crystal	space group	system	measured	method	result
TlCl	Fm-3m	-	density = 6.37 g/cm³ (NaCl structure); TlCl (Pm-3m): cohesive energy = 2.6 eV per atom	PBE	crystallographic density D_x 5.72 g/cm3; E_coh 2.77 eV atom⁻¹
BaIr2Sn2	No. 139	nonmagnetic calculation	-	r²SCAN	crystallographic density D_x 10.49 g/cm3; E_coh 5.03 eV atom⁻¹; electronic density of states at the Fermi level N(E_F) 0.27 per eV per atom
LiLaB2O5	C2	-	-	r²SCAN	enthalpy of formation -2.9 eV atom⁻¹
Fe2O3	Cm	-	Fe2O3 (R-3c): volume = 10.09 Å³/atom (diffraction)	r²SCAN+U	volume 11 A^3/atom
AgFe3Se5	No. 8	-	-	r²SCAN	crystallographic density D_x 5.06 g/cm3; E_coh 3.57 eV atom⁻¹
D019 WCo3	-	-	-	r²SCAN	magnetic moment 0.0 Bohr magnetons per atom
Cs3LuAl2O6	No. 43	-	-	HSE06	calculated direct band gap 5.28 eV; crystallographic density D_x 5.32 g/cm3; energy above the convex hull of competing phases 23 meV per atom
Rb2HgBr4	P21	-	-	r²SCAN+rVV10	volume 37 A^3/atom